Computed values

Q: What does HSE06 give for Al4 Ni2 Ti1 W1 [Pmm2, orthorhombic]?
A: The E_f is -0.30 eV atom⁻¹.

Q: What does r²SCAN+rVV10+SOC give for C8H8Cl4 [P2_1/c, monoclinic]?
A: The computed minimum direct band gap is 3.995 eV.

Q: What does MACE-MPA-0 (machine-learned potential) give for Co1 Ni1 Pt2 [P-6m2, hexagonal]?
A: The cell volume per atom is 13.7 A^3/atom.

Q: What does r²SCAN give for Al1 B1 N2 [Pca2_1, orthorhombic] (-1.5% biaxial strain parallel to (001))?
A: The maximum first-shell B–neighbour separation r_max is 1.636 Å and the relative change in the (001) interplanar spacing is 1.185 %.

Task: estimate the PET-OMAD-S (machine-learned potential) result for Hf1 Hg1 S2 [R-3m, rhombohedral].
Answer: frequency of the lowest Γ-point optical mode (negative values denote imaginary frequencies) 17.14 cm⁻¹

Task: estimate the r²SCAN result for Ga5 N1 Sb4 [Imm2, orthorhombic].
Answer: density of electronic states g(E) within roughly 0.2 eV on either side of the Fermi level 0.065 states/eV per atom

Task: estimate the HISS result for As4 Ba3 Bi1 [Immm, orthorhombic] (uniaxial ε_[001] = +2.25%, ε⊥ = 0).
Answer: computed Eg 0.00 eV

Q: What does LDA give for S2 Ti1 V1 [P312, trigonal]?
A: The computed Eg is 0.00 eV.

Task: estimate the r²SCAN result for Au1 Cu1 Ir4 Zn6 [P2/m, monoclinic].
Answer: cell volume per atom 13.7 A^3/atom

Task: estimate the optB88-vdW result for Fe1 Ge3 La1 [I4mm, tetragonal].
Answer: cell volume per atom 19.4 A^3/atom
In experiments on Fe1 Ge3 La1 (I4mm), the volume is 19.01 Å³/atom (295 K, diffraction).

Q: What does HSEsol+SOC give for Ba2 O6 Ta1 Zr1 [Fm-3m, cubic]?
A: The cell volume per atom is 13.8 A^3/atom.

Task: estimate the PBEsol+DMFT result for F3 H6 O3 V1 [R3m, rhombohedral] (under an applied pressure of 3 GPa).
Answer: highest long-lived on-site d-electron moment in the paramagnetic (PM) phase 1.977 Bohr magnetons and largest instantaneous d-shell magnetic moment 2.128 Bohr magnetons

Task: estimate the r²SCAN result for ZnTa2O6 [C2] (-1.2% biaxial strain in the (001) plane).
Answer: maximum first-shell O–neighbour separation r_max 2.171 Å and relative change in the (001) interplanar spacing 1.138 %

Task: estimate the r²SCAN result for N1 O2 Sr1 Ta1 [Pmc2_1, orthorhombic] (uniaxial ε_[010] = +2%, ε⊥ = 0).
Answer: lowest photon energy hν with α ≥ 10 μm⁻¹ 3.196 eV, reflectivity R(λ = 589 nm) 21.64 %, refractive index at 589 nm 2.727, extinction coefficient at 589 nm 0.170, refractive index at 193 nm 1.880 and extinction coefficient at 193 nm 1.302

Task: estimate the rev-vdW-DF2 result for Mo1 Se4 Te2 W2 [P3m1, trigonal] (+1.5% biaxial strain parallel to (0001)).
Answer: cell volume per atom 23.4 A^3/atom

Q: What does GGA-PBEsol give for Ag7 Au3 [C2/m, monoclinic]?
A: The Debye temperature (elastic) is 212.4 K.